Computed values

- GaAlSb2 (C2/m), +2% biaxial strain in the (001) plane, other dimensions held: r²SCAN avg. in-plane stress (+ = tension) 2.832 GPa
- GaNbTe4 (P2/m): PBE+D3(BJ) formation energy -0.21 eV atom⁻¹
- aluminium tantalate (C2/m): PBEsol formation energy -3.03 eV atom⁻¹
- CsCl-type AlCo: PBE+SOC mean density of states in a window of roughly ±0.2 eV centred on EF 0.424 states/eV per atom
- K2Be2AsSb (P-6m2): PBEsol C13 8.27 GPa, C33 52.92 GPa, C44 16.80 GPa, polycrystalline Poisson's ratio ν (Hill average) 0.205, polycrystalline longitudinal sound velocity 4.727 km s⁻¹, S-wave velocity of the polycrystalline material 2.880 km s⁻¹
- SnGe6Si (Cm): LDA average volume per atom 23.6 Å³/atom
- B20 PtAl (P2_13): r²SCAN+SOC average volume per atom 14.5 Å³/atom
- Ca2TiSiO6 (Fm-3m), +1.2% uniaxial strain along [001]: PET-OMat-S (machine-learned potential) average volume per atom 10.5 Å³/atom; vs experiment: unstrained Ca2TiSiO6 (Fm-3m): volume 10.17 Å³/atom (diffraction)
- Co2Pd (I4/mmm): LDA average volume per atom 11.6 Å³/atom
- HgIn2Se4 (I-4), -1.5% biaxial strain in the (001) plane: PBE (001) out-of-plane strain 1.543 %
- Hg2In (I4/mmm): PET-MAD-S 1.6 (machine-learned potential) formation energy 0.03 eV atom⁻¹
- Zn2SSe (R3m), at 2 GPa: PBE average volume per atom 21.1 Å³/atom
- copper silver sulfide (Cmcm), +2.25% biaxial strain in the (100) plane: PET-MAD-S 1.6 (machine-learned potential) average volume per atom 18.4 Å³/atom; vs experiment: unstrained AgCuS (Cmcm): volume 18.00 Å³/atom (diffraction)
- Li2NbBiO6 (R3), +1.2% biaxial strain in the (0001) plane: PBE a-axis length 5.469 Å, c lattice constant 14.54 Å, mass density 5.445 g/cm^3, average nearest-neighbor distance 2.041 Å, shortest center-to-vertex distance in the Li coordination polyhedron 2.157 Å, distance from lithium to the furthest atom in its first coordination sphere 2.319 Å
- cubic cadmium zirconate: LAK mean density of states in a window of roughly ±0.2 eV centred on EF 0.193 states/eV per atom
- Zr3Si5C8 (P3m1), -1% uniaxial strain along [0001]: r²SCAN conduction-band effective mass 0.93 mₑ
- VWN2 (Pmm2): PBE+rVV10L average volume per atom 9.5 Å³/atom
- Al5InSb6 (P31m), -2% biaxial strain in the (0001) plane: LDA a-axis length 7.395 Å, c lattice constant 7.254 Å, mass density 4.738 g/cm^3, average nearest-neighbor distance 2.631 Å, shortest center-to-vertex distance in the Sb coordination polyhedron 2.608 Å, distance from antimony to the furthest atom in its first coordination sphere 2.785 Å
- SnReS2Se2, nanosheet: optB86b-vdW work function Φ 5.44 eV
- ZnIn6GeN8 (P3m1): PBEsol theoretical bandgap 0.00 eV
- cubic perovskite lead zirconium oxide: SCAN conduction-band effective mass 0.28 mₑ
- Li2AuSn (F-43m), +2.4% biaxial strain in the (111) plane: r²SCAN theoretical bandgap 0.00 eV
- BaSrHf2O6 (P4/mmm), -2% biaxial strain in the (001) plane: PBE (001) out-of-plane strain 1.006 %
- SnGe2O6 (C222): PBEsol (remark: doubtful: it includes the strain energy of another functional's geometry) formation energy -1.46 eV atom⁻¹